First-principles data

trigonal Au2MgO6 [P-31m, No. 162] was studied in r2SCAN+rVV10, where its net magnetic moment μ equals 0.00 Bohr magnetons per atom. monoclinic W2NbCuS6 [C2, No. 5] was studied in PBE, where its net magnetic moment μ equals 0.00 Bohr magnetons per atom. H2SiO [I41] was studied in r2SCAN+D4, where its net magnetic moment μ equals 0.00 Bohr magnetons per atom. Within r2SCAN+U, orthorhombic manganese(III) arsenate (MnAsO4) [Cmmm, No. 65] is found to have a net magnetic moment μ of 0.00 Bohr magnetons per atom. cubic strontium orthosilicate (Sr2SiO4) [Fd-3m, No. 227] was studied in r²SCAN, where its net magnetic moment μ equals 0.00 Bohr magnetons per atom. Within r²SCAN, Ag2ZrGe2O7 [P-1] is found to have a net magnetic moment μ of 0.00 Bohr magnetons per atom. cubic CrMg2O4 [Fd-3m, No. 227] was studied in PBE, where its net magnetic moment μ equals 0.00 Bohr magnetons per atom. hexagonal RhScP [P-62m, No. 189] was studied in r²SCAN, where its net magnetic moment μ equals 0.00 Bohr magnetons per atom. RbFeO2 [R-3m] was studied in r2SCAN+U, where its net magnetic moment μ equals 0.00 Bohr magnetons per atom. Within r²SCAN, monoclinic Zr5AsP [Cc, No. 9] is found to have a net magnetic moment μ of 0.00 Bohr magnetons per atom. Within r²SCAN, monoclinic samarium oxide (Sm2O3) [C2/m, No. 12] (remark: 4f moments left out) is found to have a net magnetic moment μ of 0.00 Bohr magnetons per atom. triclinic C6N4S6 [P-1, No. 2] was studied in r2SCAN+D4, where its net magnetic moment μ equals 0.00 Bohr magnetons per atom. Ti2AgH2 [I4/mmm] was studied in rev-vdW-DF2, where its net magnetic moment μ equals 0.00 Bohr magnetons per atom. hexagonal OsTh2Te [P63/mmc, No. 194] was studied in PBE, where its net magnetic moment μ equals 0.00 Bohr magnetons per atom. Within r2SCAN+rVV10, triclinic RhFeSb5Se [P1, No. 1] is found to have a net magnetic moment μ of 0.00 Bohr magnetons per atom. Within r²SCAN, hexagonal AlCaBa [P63/mmc, No. 194] is found to have a net magnetic moment μ of 0.00 Bohr magnetons per atom. Within r2SCAN+U, orthorhombic SnMnO4 [P21212, No. 18] is found to have a net magnetic moment μ of 0.00 Bohr magnetons per atom. LaBO3 [P212121] was studied in PBE, where its net magnetic moment μ equals 0.00 Bohr magnetons per atom. Within r²SCAN, TaOsP [Pnma] is found to have a net magnetic moment μ of 0.00 Bohr magnetons per atom. orthorhombic PtUSb [Imm2, No. 44] was studied in PBE, where its net magnetic moment μ equals 0.00 Bohr magnetons per atom. Within r²SCAN, tetragonal ReFe2O6 [P42/mnm, No. 136] is found to have a net magnetic moment μ of 0.00 Bohr magnetons per atom. CrMoCl6 [Fdd2] was studied in PBE, where its net magnetic moment μ equals 0.75 Bohr magnetons per atom. monoclinic BeClF [P21/c, No. 14] was studied in r2SCANh, where its net magnetic moment μ equals 0.00 Bohr magnetons per atom. Within r²SCAN, rhombohedral CsPCl6 [R-3m, No. 166] is found to have a net magnetic moment μ of 0.00 Bohr magnetons per atom. Within r²SCAN, rhombohedral Mn5Sb2O12 [R-3, No. 148] is found to have a net magnetic moment μ of 0.00 Bohr magnetons per atom. rhombohedral TaAgCl6 [R3, No. 146] was studied in r2SCAN+rVV10, where its net magnetic moment μ equals 0.00 Bohr magnetons per atom. Within r²SCAN, monoclinic RhNiCr [C2/c, No. 15] is found to have a net magnetic moment μ of 0.00 Bohr magnetons per atom. Within PBE, tetragonal NiCrAs [P4/nmm, No. 129] is found to have a net magnetic moment μ of 0.98 Bohr magnetons per atom. When NiCrAs (P-62m) is measured, the saturation moment per atom is 0.3713 μB (powder, 4.2 K, SQUID magnetometry). Within r²SCAN, orthorhombic Al2CuIr [Cmme, No. 67] is found to have a net magnetic moment μ of 0.00 Bohr magnetons per atom. monoclinic Ga3PtMn5 [C2/m, No. 12] was studied in r²SCAN, where its net magnetic moment μ equals 0.00 Bohr magnetons per atom. cubic YLiCs2F6 [Fm-3m, No. 225] was studied in HSE06, where its net magnetic moment μ equals 0.00 Bohr magnetons per atom. Within r²SCAN, monoclinic Cr3K4O6Cl7 [C2/m, No. 12] is found to have a net magnetic moment μ of 0.15 Bohr magnetons per atom.